DFT results

With PET-OMat-S (machine-learned potential), we obtain for PdLi2O2 (Immm) ((100) in-plane biaxial strain of +1%) (remark: without LO-TO splitting) a highest optical phonon frequency at Γ of 565 1/cm.
Calculations on Ir3NdB2 (P6/mmm) (under uniaxial strain of -1.2% in the [11-20] direction) with DFT-PBEsol (remark: doubtful: the run may have ended in a false, metastable or unconverged electronic or spin state) yield a near-Fermi-level density of states (DOS, window half-width ≈ 0.2 eV) of 1.482 states/eV per atom, a spin polarization near the Fermi level of 87.22 %, a maximum local spin moment of 3.085 μ_B, a strain energy of 11.46 meV/atom and a uniaxial normal stress (compression negative) of -4.487 GPa.
Calculations on ordered HfSi0.75Ge0.25 (Cmmm) with LAK yield a near-Fermi-level density of states (DOS, window half-width ≈ 0.2 eV) of 0.373 states/eV per atom.
With DFT-r2SCAN, we obtain for HfN (P-6m2) (remark: doubtful) a Fermi velocity averaged over the Fermi surface of 3.463 10⁵ m/s.
With GLLB-SC, we obtain for ordered Cd0.5Zn0.5Te (R3m) a CBM effective mass of 0.10 m₀.
With SevenNet-0 (machine-learned potential), we obtain for GeSi2N4 (R3m) a V/N of 9.0 Å³/atom.
With PBE+U, we obtain for CrCu3F7 (C2/c) a net magnetic moment μ of 0.00 μB per atom.
Calculations on Al2AsSb (P3m1) (on the lattice of Ga2AsSb) with DFT-PBEsol (remark: without LO-TO splitting) yield a highest optical phonon frequency at Γ of 362 1/cm.
Calculations on Nb3Al3N8 (P-6) with SevenNet-l3i5 (machine-learned potential) yield a shear modulus (VRH average) of 33.28 GPa, a Hill-averaged Young's modulus of 92.21 GPa, a C11 of 165.3 GPa, a C12 of 117.5 GPa, a C13 of 102.9 GPa and a C33 of 240.6 GPa.
Calculations on Na2CoAlO4 (C2/m) with PET-MAD-S 1.6 (machine-learned potential) yield a shear modulus (VRH average) of 102.2 GPa, a Hill-averaged Young's modulus of 246.5 GPa, a Hill-averaged Poisson ratio of 0.206, a longitudinal sound speed in the polycrystalline material of 7.946 km s⁻¹, a speed of sound (shear waves, polycrystal) of 4.836 km s⁻¹ and a Θ_D (elastic) of 756.3 K.
With revPBE, we obtain for NiTiO3 (R3c) (remark: doubtful: it includes the strain energy of another functional's geometry) a formation energy of -2.12 eV atom⁻¹. In experiments on NiTiO3 (R-3), the formation enthalpy is -1202 kJ/mol (298 K, Kubaschewski's thermochemical tables).
Calculations on NbSiC2 (P3m1) with revTPSS yield a near-Fermi-level density of states (DOS, window half-width ≈ 0.4 eV) of 0.272 states/eV per atom.